[SCAN] In in I4/mmm, +3% uniaxial strain along [001]: cell volume per atom = 26.3 Å³/atom [measured: unstrained In (I4/mmm): volume 26.02 Å³/atom (diffraction)]
[SevenNet-0 (machine-learned potential)] Ga₅N₃As₂ in C2: cell volume per atom = 16.3 Å³/atom
[r2SCAN] AuInO₂ in R3̄m: cell volume per atom = 14.8 Å³/atom
[PBEsol] FeCo₅Al₄ in P4/mmm, at 10 GPa: cell volume per atom = 10.7 Å³/atom
[PBEsol] Ta2Nb2Cr6CoNi in P2/m: cell volume per atom = 13.1 Å³/atom
[PBEsol] PdIn2SnO6 in R3: cell volume per atom = 12.6 Å³/atom
[r2SCAN+D3(BJ)] C13H12N2O2 in P-1, at 3 GPa: cell volume per atom = 7.8 Å³/atom [measured: C13H12N2O2 (P-1) at ambient pressure: volume 10.06 Å³/atom (298 K, diffraction)]
[MACE-MPA-0 (machine-learned potential)] Cs₅AuAs₂ in R3̄m: cell volume per atom = 41.1 Å³/atom
[PBEsol] ZrCr₄Co in P4/mmm (remark: doubtful): cell volume per atom = 12.7 Å³/atom
[PET-OMAD-S (machine-learned potential)] PbZn₅S₅Se in P3m1: cell volume per atom = 21.7 Å³/atom
[optPBE-vdW] Hg₄PbSe₄Te in Imm2: cell volume per atom = 34.4 Å³/atom
[PBEsol] Ag₂CdSiSe₃Te in Cm, at 1.5 GPa: cell volume per atom = 25.5 Å³/atom
[LDA] NaHg in Pm3̄m, at 4 GPa: cell volume per atom = 20.0 Å³/atom [measured: NaHg (Cmcm) at ambient pressure: volume 25.26 Å³/atom (diffraction)]
[r2SCAN] Zr₈Ir₅RhCo₂ in Cm: cell volume per atom = 17.8 Å³/atom
[HSE06] ScAuPd4 in F-43m: cell volume per atom = 16.6 Å³/atom
[PBEsol] In₂Ga₂BAs₅ in R3m, -3% biaxial strain in the (0001) plane: cell volume per atom = 22.0 Å³/atom
[PET-OMat-S (machine-learned potential)] In₂GaP₂As in Immm, at 5 GPa: cell volume per atom = 19.3 Å³/atom
[r2SCAN] ZrSi₃CGe₃ in P3m1: cell volume per atom = 19.8 Å³/atom
[PBEsol] UPSe in P4/nmm: cell volume per atom = 19.7 Å³/atom [measured: volume 21.30 Å³/atom (diffraction)]
[r2SCAN] NiPdZn10 in Imm2: cell volume per atom = 13.5 Å³/atom
[HSE06] RhSn2 in Cmce: cell volume per atom = 20.2 Å³/atom [measured: RhSn2 (I4/mcm): volume 19.25 Å³/atom (diffraction)]
[r2SCAN] KInS2 in Pna21, -1% biaxial strain in the (100) plane: cell volume per atom = 28.3 Å³/atom [measured: unstrained KInS2 (C2/c): volume 27.91 Å³/atom (diffraction)]
[r2SCAN] rock-salt GaSb: cell volume per atom = 23.7 Å³/atom
[r2SCAN] PdAu₂Zn₅ in I4/mmm, at 12 GPa: cell volume per atom = 13.8 Å³/atom